We ran DFT (PBEsol) on PbGe [No. 194] and found that its cell volume per atom is 25.5 A^3/atom.
When NaCl-type ZnTe is calculated with DFT (PBE), the cell volume per atom is 24.4 A^3/atom. Measurements on ZnTe (F-43m) find a volume of 28.22 Å³/atom (diffraction).